- orthorhombic Sr₄Pd₄Sb₃As (space group Imm2): HSE06 volume 26.6 Å³/atom
- tetragonal HfIr₂Ga (space group I4/mmm), -1.6% (001) biaxial strain: LDA volume 14.8 Å³/atom
- Ni₂SiO₄ spinel, +3% (111) biaxial strain: rigid-ion Morse (force field) volume 9.8 Å³/atom; vs lab value: unstrained Ni2SiO4 (Fd-3m): volume 9.30 Å³/atom (296 K, diffraction)
- hexagonal Nb₄AlC₂As (space group P6̄m2): PBEsol volume 14.2 Å³/atom
- B1 SrO: r2SCAN0 volume 17.1 Å³/atom; vs lab value: volume 17.01 Å³/atom (diffraction)
- rhombohedral ordered In₀.₅Al₀.₅N (space group R3̄m), -0.8% (112̄0) biaxial strain: PBEsol volume 10.3 Å³/atom
- trigonal ordered Sn₀.₂₅Si₀.₇₅ (space group P3m1), -2% [0001] uniaxial strain: PBEsol volume 23.0 Å³/atom
- cubic AgBC₄N₄ (space group P4̄3m): PBEsol volume 18.4 Å³/atom
- tetragonal MgTe (space group P4₂/mnm): PET-OMat-S (machine-learned potential) volume 36.1 Å³/atom; vs lab value: MgTe (P63mc): volume 32.42 Å³/atom (diffraction)
- cubic Ca₄Pt (space group Pm3̄m): LAK volume 37.3 Å³/atom
- rhombohedral PdNiO₂ (space group R3̄m), -0.5% (0001) biaxial strain: r2SCAN+SOC volume 10.5 Å³/atom
- monoclinic ordered SnS₀.₂₅Te₀.₇₅ (space group C2/m): r2SCAN+rVV10 volume 29.6 Å³/atom
- tetragonal ScTiPt₂ (space group P4/mmm): PBEsol volume 16.4 Å³/atom
- cubic Lu₂NiZn (space group Fm3̄m): r2SCAN volume 19.0 Å³/atom
- TaNbCo4Al6 (space group I4/mmm): LDA volume 12.6 Å³/atom
- tetragonal MoAgGa₂ (space group P4/mmm): LDA volume 14.7 Å³/atom
- BaLa2SnO6 (space group R3): PBEsol volume 16.6 Å³/atom
- trigonal CdAl₂SnO₆ (space group P3̄m1): r2SCAN+D3(BJ) volume 11.5 Å³/atom
- orthorhombic ordered InAs₀.₆Sb₀.₄ (space group Imm2): PET-MAD-S 1.6 (machine-learned potential) volume 30.9 Å³/atom
- tetragonal La₂NbAsO₈ (space group I4̄m2), +1% (100) biaxial strain: PBEsol volume 15.7 Å³/atom
- Ba8Sb3As (space group Amm2): r2SCAN volume 42.4 Å³/atom
- orthorhombic La₂YNi₂ (space group Cmmm): MACE-MPA-0 (machine-learned potential) volume 25.1 Å³/atom
- orthorhombic ordered Nb₀.₅Ta₀.₅W₂ (space group Cmmm): optB88-vdW volume 16.7 Å³/atom
- cubic Pt₆AuBi (space group Fm3̄m): PBEsol volume 16.3 Å³/atom